[r2SCAN] Co4MoNb5 [No. 123], -1% biaxial strain parallel to (001): strain normal to the (001) plane = 0.931 %
[vdW-DF2] RbCrTe2O8 [P-3] (remark: doubtful: it relaxed to a cell whose proportions differ from the given one's by over 8%): mean electron effective mass = 0.59 electron masses
[MACE-MPA-0 (machine-learned potential)] C2HfNb3P2 [No. 156] (remark: without LO-TO splitting): highest zone-center phonon frequency = 522 cm⁻¹
[HSE06] Cd3Hg5S7Se [No. 156] (remark: doubtful: it includes the strain energy of another functional's geometry): formation energy = -0.42 eV per atom
[r²SCAN+SOC] Al4Pd5Y [No. 123], ε_[100] = -1.5%, uniaxial: volume = 15.4 Å³ per atom
[r2SCAN] Mo2ZnC [R-3m], on the lattice of Cr2ZnC: theoretical band gap = 0.00 eV
[r2SCAN] Ga2NSn2Y2 [No. 139]: formation energy = -0.54 eV per atom
[ωB97X] powellite (CaMoO4): theoretical band gap = 10.21 eV [experiment: band gap = 3.79 eV (tetragonal scheelite, powder, UV-vis diffuse reflectance)]
[PBEsol] Ta4Os2NiPdSn4 [I-4], +1.5% biaxial strain in the (001) plane (remark: doubtful): hole mass (harmonic mean over directions) = 0.439 m_e
[PBEsol] FeMnNbSc [No. 131]: density of states within about 0.4 eV of the Fermi level = 1.023 states/eV per atom, spin polarisation near the Fermi level = -24.54 %, largest spin moment on one atom = 0.359 μB, energy relative to the F-43m order = 12.68 meV/atom
[GW (G₀W₀@r²SCAN)] C4H10F4GeS2 [No. 14]: theoretical smallest direct gap = 7.885 eV
[r2SCAN] CdMnTe2 [No. 8]: mean electron effective mass = 0.18 electron masses
[OFR2] AgAu5P [No. 123]: formation energy = 0.08 eV per atom
[SevenNet-0 (machine-learned potential)] YZrTiNi9 [R3m], -1% biaxial strain in the (0001) plane: volume = 13.3 Å³ per atom
[vdW-DF-C09] NaCl-type InP, under 1 GPa pressure: elastic constant C44 = 26.22 GPa, Poisson's ratio (Hill average) = 0.296, longitudinal speed of sound in a polycrystal = 4.787 km/s, transverse speed of sound in a polycrystal = 2.575 km/s, elastic Debye temperature = 311.1 K [experiment: InP (F-43m) at ambient pressure: longitudinal speed of sound = 4.99 km/s; InP (zincblende, F-43m): Poisson's ratio = 0.369 (single crystal, 300 K, stress and transverse strain within {111} plane, from measured elastic constants, ultrasonic wave velocities); InP (zincblende, F-43m) at ambient pressure: transverse speed of sound = 3.1 km/s (300 K), Debye temperature = 321 K (300 K)]
[PBEsol] Ag4CaP2 [No. 65]: theoretical band gap = 0.00 eV
[PBEsol] HfO6Pb2Sr [No. 216]: volume = 14.5 Å³ per atom
[r2SCAN] Ta11W [No. 65], +3% biaxial strain parallel to (001): density of states within about 0.4 eV of the Fermi level = 1.214 states/eV per atom, energy relative to the unstrained cell = 24.11 meV/atom, mean in-plane stress, positive in tension = 6.856 GPa
[PBEsol] CdPbSe4Sn2 [No. 69]: density of states within about 0.4 eV of the Fermi level = 0.107 states/eV per atom
[WC] RuO2 [C2/m], -0.5% biaxial strain in the (001) plane: density of states within about 0.2 eV of the Fermi level = 0.545 states/eV per atom
[r²SCAN+SOC] KNp2Te6 [No. 71] (remark: doubtful: the k-mesh, or the interpolation on it, may be too coarse): largest spin moment on one atom = 3.294 μB
[EAM (force field)] Ni6Pd [No. 12]: volume = 11.5 Å³ per atom
[r2SCAN] Ti5W3CN3 [Imm2], at 8 GPa: longest distance from N to its first shell of neighbours = 2.123 Å, change in volume = -2.885 %
[HSE12s] UPdSb2 [P4/nmm], +3% biaxial strain in the (001) plane: theoretical band gap = 0.00 eV
[rev-vdW-DF2] SbAs3Se2Te4 [Pm] (remark: doubtful: the gap is so narrow that the bands may be crossed or inverted): theoretical band gap = 0.10 eV
[r2SCAN] ScGaB2O6 [R-3], on the lattice of LuScB2O6 (remark: doubtful): hole mass (harmonic mean over directions) = 2.201 m_e
[PET-OMAD-S (machine-learned potential)] Ge4LaNi2Y [No. 38], +0.75% biaxial strain parallel to (001): energy relative to the unstrained cell = 0.567 meV/atom, mean in-plane stress, positive in tension = 0.790 GPa
[MS1] AlTa3 [No. 71]: theoretical band gap = 0.00 eV [experiment: AlTa3 (phase not stated): band gap = 0 eV (metallic, no gap)]
[GFN1-xTB (tight binding)] Pb3Se4Zn [No. 166]: shear modulus (Hill average) = 18.50 GPa, Young's modulus (Hill average) = 51.32 GPa, elastic constant C11 = 96.06 GPa, elastic constant C12 = 64.26 GPa, elastic constant C13 = 64.02 GPa, elastic constant C33 = 107.1 GPa
[PBEsol] Fe9PdPt2 [No. 123], -1.5% strain along [001], no Poisson relaxation: net magnetic moment = 2.05 μB per atom
[PBEsol] Cu2Se2Sr [No. 15]: lowest optical phonon at the zone centre (negative if imaginary) = 40.03 cm⁻¹
[LDA] AsSe2 [No. 166]: formation energy = -0.03 eV per atom